crystal, space group, case, method, remark, volume [Å³/atom], measured
LiBiO3 (lithium bismuthate), R-3, -, revPBE, -, 13.8, -
L12 Fe3Ni, -, -, GGA-PBEsol, -, 10.5, -
tetragonal lead(II) titanate, P4mm, -, GGA-PBE, -, 14.1, "volume 12.62 Å³/atom (298 K, diffraction)"
Ru2Cu, P4/mmm, -, revPBE, -, 15.9, -
Co3PO4F3, R3, -, PBE+U, -, 15.3, -
HfNbN2, P4/mmm, -, MACE-MPA-0 (machine-learned potential), -, 11.4, -
Nb3W3Zn4, Amm2, -, PET-OMat-S (machine-learned potential), -, 15.9, -
α-trisilicon tetranitride, -, -2% biaxial strain in the (0001) plane, GGA-PBEsol, -, 10.3, unstrained Si3N4 (P31c): volume 10.49 Å³/atom (diffraction)
ordered Sn0.25Si1.25Ge0.5C, P3m1, +1% biaxial strain in the (10-10) plane, GGA-PBE, -, 14.9, -
TaVO5, I4mm, -, PET-OMAD-S (machine-learned potential), -, 17.0, TaVO5 (Pnma): volume 16.19 Å³/atom (diffraction)
SnSi3O8, Cmmm, -0.8% uniaxial strain along [001], DFT-LDA, -, 8.7, -
InGa3Sb4, Amm2, -, SevenNet-0 (machine-learned potential), -, 31.7, -
Cd2InVAs4, I-4, -, GGA-PBE, -, 27.2, -
Rb4PBr, P-6m2, -, PET-MAD-S 1.6 (machine-learned potential), -, 37.7, -
Hf3WTi2N6, C2/m, -, GGA-PBEsol, -, 10.5, -
Sn7Si5, C2, -, r²SCAN, -, 28.3, -
Ag3Cu9Sn4, Pm, +4.5% uniaxial strain along [001], SevenNet-l3i5 (machine-learned potential), -, 15.9, -
D03 Cr3Al, Fm-3m, -, GGA-PBE, doubtful, 12.9, -
LiAu3, I4/mmm, -, GGA-PBE, -, 16.8, LiAu3 (Pm-3m): volume 15.68 Å³/atom (diffraction)
SiO2 (silicon(IV) oxide), P6322, +2.4% biaxial strain in the (0001) plane, SevenNet-0+D3(BJ) (machine-learned potential), -, 16.4, unstrained SiO2 (P3221): volume 12.57 Å³/atom (diffraction)
Fe4Ni, I4/mmm, -, GGA-PBEsol, -, 11.1, -
AgLiSb2F12, R-3m, -, GGA-PBEsol, -, 17.3, -
KLaTi2O6, Fm-3m, -, LDA+U, -, 11.5, -
MgHgCu, Imma, -, DFT-LDA, -, 17.1, -
ordered In0.6Ga0.4Sb, R3m, -0.75% biaxial strain in the (0001) plane, MACE-MPA-0 (machine-learned potential), -, 33.2, -
PdNiIn3, P3m1, +1.5% uniaxial strain along [0001], PET-OMAD-S (machine-learned potential), -, 18.6, -
TlAu3S2, C2/m, -, PET-OMAD-S (machine-learned potential), -, 24.3, -
GeSiC2, P3m1, +1% biaxial strain in the (0001) plane, DFT-LDA, -, 11.2, -
HfO2 (hafnium(IV) oxide), P3221, -, r²SCAN, -, 24.3, HfO2 (P21/c): volume 11.53 Å³/atom (diffraction)
TaNb3N4, Pmm2, -, GGA-PBEsol, -, 10.7, -
Ti6CN5, C2/m, -, GFN1-xTB (tight binding), -, 9.3, -
TiV2NbSi8, Pmm2, -, GGA-PBE, -, 13.9, -